Pb3GeSSe3 [Cm]
functional: RS-DDH+SOC
calculated bandgap energy: 0.61 eV

HfSiC2 [Pmn21]
functional: BLYP
DOS within ~0.2 eV of E_F: 0.158 states/eV per atom

AgInTe2 [C2]
functional: HSE06
calculated bandgap energy: 0.66 eV
experimental value: AgInTe2 (I-42d): band gap = 1.0 eV (approximate)

CsZn2BO3Cl2 [R32]
functional: r2SCAN
volume per atom: 23.1 Å³/atom

TiIr2Ga [I4/mmm]
functional: r2SCAN
DOS within ~0.2 eV of E_F: 0.238 states/eV per atom
average v_F: 7.728 10⁵ m/s
direction-averaged ω_p: 5.217 eV
unscreened plasma energy in the basal plane: 2.185 eV
ħω_p,c: 8.491 eV
direction-averaged ρλ: 14.43 10⁻¹⁶ Ω m²

TiGeSi [C2/m], with the lattice vectors of MoGeSi
functional: HSE06
calculated bandgap energy: 0.00 eV

InGaS2Te [Cc]
functional: r2SCAN
average distance between Ga and its 4 nearest neighbours: 2.395 Å
average distance between In and its 4 nearest neighbours: 2.636 Å

LiAlSe2 [P-3m1], with the lattice vectors of LiAlS2
functional: HSE06
calculated bandgap energy: 2.54 eV
experimental value: unstrained LiAlSe2 (Pna21): band gap = 3.6 eV (powder, optical band gap)

CdZn5Se6 [P3m1]
functional: r2SCAN
remark: without LO-TO splitting
ω_max(Γ): 242 cm⁻¹

Cd4Hg2Se4TeS [Cm]
functional: r2SCAN
highest Γ-point phonon frequency of the simulation cell: 253.9 cm⁻¹
mixing energy relative to Cd2HgSe2Te and Cd2HgSe2S in the Cm structure: 4.341 meV per atom

La4PAsSb2 [P2/m]
functional: PBEsol
volume per atom: 30.4 Å³/atom

TiNbMoZn [P4mm], ε_[001] = -3%, uniaxial
functional: WC
DOS within ~0.2 eV of E_F: 0.806 states/eV per atom
average v_F: 2.920 10⁵ m/s

Ag2O3 [Fdd2], +3% uniaxial strain along [001], other dimensions held
functional: PBEsol
wavenumber of the lowest-lying optical phonon at the Brillouin zone centre (negative if imaginary): 105.2 cm⁻¹

NbAgCu4 [F-43m], with the lattice vectors of NbRuCu4
functional: PBEsol
wavenumber of the lowest-lying optical phonon at the Brillouin zone centre (negative if imaginary): 111.4 cm⁻¹

NaKTe [F-43m]
functional: r2SCAN
calculated lowest direct bandgap: 2.562 eV

LaRh2B2O [I4/mmm], shear strain of +3% between the [110] and [001] directions
functional: HSE06
wavenumber of the lowest-lying optical phonon at the Brillouin zone centre (negative if imaginary): 115.0 cm⁻¹